Computed values

Task: estimate the r2SCAN+D3(BJ) result for orthorhombic Co2S (cobalt sulfide) (Cmcm) (sheared by +3% between the [001] and [100] axes).
Answer: mean NN distance 2.148 Å, shortest S–neighbor distance in the first coordination shell 2.141 Å and longest S–neighbour distance in the first coordination sphere 2.161 Å

Q: What does r2SCAN give for trigonal Y2ZrP3 (yttrium zirconium phosphide) (P-3m1)?
A: The average volume per atom is 21.2 A^3/atom.

Q: What does MACE-MPA-0 (machine-learned potential) give for monoclinic Ni-Pd-Al compound Ni7PdAl4 (Pm)?
A: The G_VRH is 60.86 GPa, the Hill-averaged Young's modulus is 162.6 GPa, the Poisson's ratio (Hill) is 0.336, the aggregate compressional wave velocity V_P is 5.833 km s⁻¹, the polycrystalline shear wave velocity is 2.899 km s⁻¹ and the θ_D from the mean sound velocity is 423.7 K.

Q: What does PBEsol give for monoclinic Ni-Pd-Cu-Sn compound Ni3Pd2CuSn2 (Pm)?
A: The average volume per atom is 13.8 A^3/atom.

Q: What does HSE06 give for tetragonal Li2ZnSiTe4 (I-4)?
A: The formation energy from the elements is -0.65 eV atom⁻¹.

Task: estimate the r2SCAN result for Ca6Mg2CN (P4/mmm).
Answer: calculated VBM–CBM gap 0.00 eV

Task: estimate the optB88-vdW result for monoclinic Ru-Pd compound RuPd5 (C2/m).
Answer: average DOS within approximately ±0.2 eV of the Fermi level 1.667 states/eV per atom

Task: estimate the PBEsol result for orthorhombic Zr-Pt compound Zr3Pt (Cmcm).
Answer: formation energy from the elements -0.57 eV atom⁻¹

Task: estimate the HSEsol result for trigonal InTe2 (indium telluride) (P-3m1).
Answer: average DOS within approximately ±0.2 eV of the Fermi level 0.498 states/eV per atom and average Fermi velocity 8.330 10⁵ m/s

Task: estimate the r2SCAN result for monoclinic Ca2MnBiO6 (calcium manganese bismuth oxide) (C2/m) (uniaxially strained by -0.8% along [010]).
Answer: length of lattice vector a 9.555 Å, cell length b 5.549 Å, lattice parameter c 5.644 Å, calculated density 5.892 g/cm³, mean NN distance 2.031 Å and shortest O–neighbor distance in the first coordination shell 1.907 Å

Task: estimate the PBEsol result for cubic HfRuFeGe (hafnium ruthenium iron germanide) (F-43m).
Answer: average DOS within approximately ±0.2 eV of the Fermi level 0.134 states/eV per atom

Task: estimate the r2SCAN result for trigonal RuPt3Ni4Ge4 (ruthenium platinum nickel germanide) (P3m1) (remark: doubtful: it relaxed to a cell whose proportions differ from the given one's by over 8%).
Answer: average DOS within approximately ±0.4 eV of the Fermi level 0.510 states/eV per atom

Task: estimate the r2SCAN result for orthorhombic Re-Ru compound Re3Ru (Imm2).
Answer: average DOS within approximately ±0.2 eV of the Fermi level 0.673 states/eV per atom and average Fermi velocity 5.158 10⁵ m/s

Task: estimate the r2SCAN+D3(BJ) result for HfSeHBr (R3m).
Answer: length of lattice vector a 3.553 Å, lattice parameter c 20.42 Å, calculated density 7.551 g/cm³ and mean NN distance 2.376 Å

Q: What does r2SCAN+D3(BJ) give for monoclinic SiF4 (C2/c)?
A: The electron effective mass is 0.63 m₀.

Q: What does PBEsol give for orthorhombic CrAs2 (chromium arsenide) (Pnn2) (at 2.5 GPa)?
A: The average volume per atom is 16.5 A^3/atom.

Q: What does rev-vdW-DF2 give for monoclinic AuCl3 (gold chloride) (P2_1/c) ((001) biaxial strain, ε = +0.5%)?
A: The average volume per atom is 26.0 A^3/atom.
Experiment gives unstrained AuCl3 (P21/c) a volume of 26.81 Å³/atom (diffraction).

Q: What does PBEsol give for hexagonal CuIn6Sb2 (copper indium antimonide) (P-6)?
A: The average volume per atom is 24.8 A^3/atom.

Task: estimate the r2SCAN result for hexagonal HfN (hafnium nitride) (P6_3/mmc) (uniaxially strained by -2.25% along [0001]).
Answer: average volume per atom 11.4 A^3/atom
When unstrained HfN (Fm-3m) is measured, the volume is 11.53 Å³/atom (diffraction).

Q: What does PBEsol give for CrAl (Fd-3m) (-1.5% biaxial strain in the (110) plane)?
A: The mean biaxial stress (tension positive) is -4.557 GPa.

Task: estimate the r2SCAN result for monoclinic Bi3SbO2S4 (Cm) (at 4.5 GPa).
Answer: length of lattice vector a 10.67 Å, cell length b 3.854 Å, lattice parameter c 10.61 Å, calculated density 7.267 g/cm³, mean NN distance 2.404 Å and shortest O–neighbor distance in the first coordination shell 2.189 Å

Q: What does PBEsol give for trigonal Ti3SbO2 (P-3m1) (at 9 GPa)?
A: The average volume per atom is 12.0 A^3/atom.

Q: What does LDA give for rhombohedral PbAs2S4 (R-3m)?
A: The hole eff. mass (directional harmonic avg.) is 0.229 m₀, the G_VRH is 37.87 GPa, the Hill-averaged Young's modulus is 92.56 GPa, the elastic tensor component C11 is 123.8 GPa and the elastic tensor component C12 is 32.61 GPa.

Q: What does TM give for orthorhombic Sr2CaMgCl8 (strontium calcium magnesium chloride) (Cmmm) ((100) biaxial strain, ε = +2%)?
A: The energy difference ΔE with respect to the unstrained lattice is 4.702 meV atom⁻¹ and the mean biaxial stress (tension positive) is 1.391 GPa.

Task: estimate the LDA result for trigonal MoSi7C8 (P3m1) (remark: doubtful: it includes the strain energy of another functional's geometry).
Answer: formation energy from the elements -0.12 eV atom⁻¹

Task: estimate the HSE06 result for orthorhombic PtSi (platinum silicide) (Pmmn).
Answer: average volume per atom 14.6 A^3/atom
Experiment gives PtSi (Pnma) a volume of 14.79 Å³/atom (diffraction).

Q: What does HSE06 give for tetragonal Sc-Hf-Bi compound ScHfBi (P4/nmm) (remark: doubtful: it includes the strain energy of another functional's geometry)?
A: The formation energy from the elements is -0.50 eV atom⁻¹.

Q: What does MS2 give for MoN (Pnma)?
A: The average volume per atom is 10.0 A^3/atom.
In the lab, MoN (P63mc) shows a volume of 10.01 Å³/atom (diffraction).

Q: What does HSE06 give for MgZn3Se4 (P-4m2) (on the lattice of CdZn3Se4)?
A: The calculated minimum vertical band gap is 2.479 eV.

Task: estimate the B3LYP result for monoclinic K2Zr2O5 (potassium zirconium oxide) (C2/m) (constrained to the K2Ti2O5 lattice).
Answer: calculated VBM–CBM gap 5.89 eV

Task: estimate the PBEsol result for rhombohedral HgInAsSe (R3m) (sheared by +1.12% between the [1-100] and [11-20] axes).
Answer: 589 nm reflectivity 39.32 %, index of refraction n for 589 nm light 3.396, extinction coefficient at 589 nm 1.749, index of refraction n for 193 nm light 1.488 and extinction coefficient at 193 nm 2.079

Task: estimate the r2SCAN result for cubic Mn-Zn compound MnZn12 (Im-3).
Answer: magnetic moment 0.27 μ_B/atom